YCrB4 in Cmmm
functional: PET-OMat-S (machine-learned potential)
mean atomic volume: 9.7 Å3/atom
experimental value: YCrB4 (Pbam): volume = 9.87 Å³/atom (diffraction)

MgHg₃SSe₃ in P3m1, No. 156
functional: PBEsol
mean atomic volume: 27.4 Å3/atom